We ran PET-OMAD-S (machine-learned potential) on orthorhombic zinc monoantimonide and found that its volume is 23.7 Å³/atom. Experiment gives it a volume of 24.41 Å³/atom (diffraction).
We ran DFT (PBEsol) on bcc elemental iron (#229) and found that its volume is 11.0 Å³/atom. In experiments on Fe (Im-3m), the volume is 11.64 Å³/atom (10 K, diffraction).
We ran DFT (PBEsol) on ordered Mg0.2Cd0.6Zn0.2Te (#160) and found that its volume is 32.8 Å³/atom.
When ordered BiSbS0.5Te0.5Se2 (#6) is calculated with PET-OMat-S+D3(BJ) (machine-learned potential), the volume is 27.9 Å³/atom.
When Ga3AsP2 (Cmc21) is calculated with PET-OMat-S (machine-learned potential), the volume is 21.8 Å³/atom.
When HfTi2VSi4 (Pmmm) is calculated with DFT (PBEsol), the volume is 14.5 Å³/atom.
We ran MACE-MPA-0 (machine-learned potential) on α-trilithium antimonide and found that its volume is 19.6 Å³/atom. In experiments on it, the volume is 19.88 Å³/atom (diffraction).
We ran MACE-MPA-0 (machine-learned potential) on Zr2CuSe4 (Fd-3m) and found that its volume is 23.6 Å³/atom.
We ran rev-vdW-DF2 on SnBiSbTe4 (#160) and found that its volume is 33.4 Å³/atom.
When ordered Cd0.25Hg0.75Te (#215) is calculated with r2SCAN meta-GGA, the volume is 35.5 Å³/atom.
We ran DFT (PBEsol) on ScVSi2S2 (#99) and found that its volume is 14.9 Å³/atom.
We ran MACE-MPA-0 (machine-learned potential) on CoCuAl2 (#65) and found that its volume is 14.6 Å³/atom.
We ran r2SCAN meta-GGA on galena (PbS) (Fm-3m) and found that its volume is 26.6 Å³/atom. Experimentally, it has a volume of 25.86 Å³/atom (120 K, diffraction).
When Ga6P2As3Sb (Cm) is calculated with DFT (PBEsol), the volume is 22.7 Å³/atom.
When Ba2H3NO6 (#189) is calculated with rSCAN, the volume is 13.3 Å³/atom. In the lab, it shows a volume of 13.09 Å³/atom (150 K, diffraction).
We ran PET-MAD-S 1.6 (machine-learned potential) on zirconium (#225) and found that its volume is 23.6 Å³/atom. In experiments on Zr (Im-3m), the volume is 23.72 Å³/atom (diffraction).
We ran PET-MAD-S 1.6 (machine-learned potential) on ordered Sn0.5Ge0.5 (#164) and found that its volume is 29.5 Å³/atom.
When Mg10CdPb (#189) is calculated with DFT (PBEsol), the volume is 22.5 Å³/atom.
When Ti2NbN3 (C2/m) is calculated with DFT (PBE), the volume is 10.0 Å³/atom.
We ran EAM (force field) on MoW2Al (#44) and found that its volume is 16.3 Å³/atom.
We ran DFT (PBE) on ordered Hf0.25Zr0.25Ti0.5O2 (#6) and found that its volume is 11.1 Å³/atom.
We ran PBE+D3(BJ) on ordered ZrSe1.5S0.5 (#8) and found that its volume is 23.8 Å³/atom.
We ran DFT (PBE) on Fe3Co2 (#166) and found that its volume is 11.5 Å³/atom.
When ordered Sn0.75Si0.25 (#156) is calculated with DFT (PBEsol), the volume is 30.6 Å³/atom.